Calculated properties

When defect chalcopyrite mercury gallium selenide is calculated with PBEsol (remark: without LO-TO splitting), the maximum zone-center phonon frequency (no LO-TO splitting) is 254 1/cm.
When Cu4NH in P-43m (on the lattice of Cu4NF) is calculated with SevenNet-l3i5 (machine-learned potential) (remark: without LO-TO splitting), the maximum zone-center phonon frequency (no LO-TO splitting) is 769 1/cm.
We ran SevenNet-l3i5 (machine-learned potential) on ordered Ge0.5Si0.5O2 in F-43m (remark: without LO-TO splitting) and found that its maximum zone-center phonon frequency (no LO-TO splitting) is 1111 1/cm.
When LiPt6Cd in P4/mmm is calculated with PET-OMAD-S (machine-learned potential) (remark: without LO-TO splitting), the maximum zone-center phonon frequency (no LO-TO splitting) is 391 1/cm.
Experiment gives BP (zinc blende, F-43m) a highest zone-centre phonon of 794 cm⁻¹ (300 K, Raman scattering). We ran PET-OMAD-S (machine-learned potential) on wurtzite boron phosphide in P6_3mc (remark: without LO-TO splitting) and found that its maximum zone-center phonon frequency (no LO-TO splitting) is 788 1/cm.
When ZrSiO4 (zircon, tetragonal, I41/amd) is measured, the highest zone-centre phonon is 1008 cm⁻¹ (Raman spectroscopy). We ran rigid-ion Morse (force field) on ZrSiO4 (zirconium silicate) in P6_3mc (remark: without LO-TO splitting) and found that its maximum zone-center phonon frequency (no LO-TO splitting) is 1074 1/cm.
When HfTaSi2 in R-3m is calculated with PET-OMat-S (machine-learned potential) (remark: without LO-TO splitting), the maximum zone-center phonon frequency (no LO-TO splitting) is 390 1/cm.
We ran WC on GeZnO2 in Pmc2_1 (remark: without LO-TO splitting) and found that its maximum zone-center phonon frequency (no LO-TO splitting) is 652 1/cm.
In experiments on Si0.5Ge0.5 (diamond-type random alloy, Fd-3m), the highest zone-centre phonon is 490 cm⁻¹ (film, 300 K, Raman scattering). When SiGe in P3m1 (-1.5% uniaxial strain along [1-100]) is calculated with PBE (remark: without LO-TO splitting), the maximum zone-center phonon frequency (no LO-TO splitting) is 464 1/cm.
We ran MACE-MPA-0 (machine-learned potential) on HfSnGe2O8 in I-4 (remark: without LO-TO splitting) and found that its maximum zone-center phonon frequency (no LO-TO splitting) is 741 1/cm.
When In2GaAs3 in I-4m2 ((001) biaxial strain, ε = -2.4%) is calculated with LDA (remark: without LO-TO splitting), the maximum zone-center phonon frequency (no LO-TO splitting) is 254 1/cm.
We ran LDA on Na3In in Fm-3m (lattice parameters set to Na3Hg values) (remark: without LO-TO splitting) and found that its maximum zone-center phonon frequency (no LO-TO splitting) is 189 1/cm.